Simulation summary

Compound; Symmetry; Case; lab value; Method; Calculated VBM–CBM gap [eV]
TaAu2Ga; Cmmm, No. 65; -; -; vdW-DF-C09; 0.00
MgGeS2; P63mc, No. 186; -; -; r2SCAN0; 2.79
FeGa2Si; P63/mmc, No. 194; (0001)-plane biaxial strain: -3.6%; -; WC; 0.00
Ag2HgSiO4; Pmn21, No. 31; -; -; r²SCAN; 0.29
Cu2In3; P-3m1, No. 164; in the unit cell of Ni2In3; -; SCAN; 0.00
CdTe; R3m, No. 160; -; CdTe (zincblende, F-43m): band gap = 1.43 eV (298 K); r²SCAN; 1.19
Na3HF2; Immm, No. 71; uniaxial [001] strain of +1.6%; -; N12-SX; 5.88
ordered ZnS0.75Te0.25; R3m, No. 160; uniaxial [0001] strain of -3%; -; HSE06; 1.35
zinc-blende CdSe; F-43m, No. 216; (110)-plane biaxial strain: -1%; unstrained CdSe (sphalerite, F-43m): band gap = 1.7 eV (300 K, direct); PBE0; 1.87
KHBrI; Pm, No. 6; -; -; PBE0; 5.48
Ge6SSeTe4; P3m1, No. 156; -; -; HSE06; 0.79
ZnAlSbTe; R3m; -; -; WC; 1.03
MnPt5; Cmmm, No. 65; (010)-plane biaxial strain: +2%; -; PBEsol+DMFT; 0.00
InBP2; Pmc21, No. 26; -; -; r²SCAN; 0.25
NbFe4Au; F-43m, No. 216; -; -; PBEsol; 0.00
NbOClBr2; C2; -1.6% uniaxial strain along [100]; -; PBEsol; 1.92
Na2LiAgBe4Sb4; C2/m, No. 12; -; -; PBEsol; 0.37
AlBP2; P3m1, No. 156; -; -; HSE06; 1.20
CoInSb; F-43m, No. 216; -; -; PBEsol+DMFT; 0.00
ZrS2; P63mc, No. 186; in the unit cell of VS2; unstrained ZrS2 (1T octahedral layered, P-3m1): band gap = 1.68 eV; rVV10; 0.00
In2GaAlN4; P3m1; -; -; M06-SX; 1.82
SnTe; Cmcm; -; SnTe (rock salt): band gap = 0.18 eV (300 K, direct); LDA; 0.00
Ba2Y2Ag2SeS5; Cm, No. 8; -; -; TM; 1.05
Ta2GeC; R3m; -; -; mBEEF; 0.00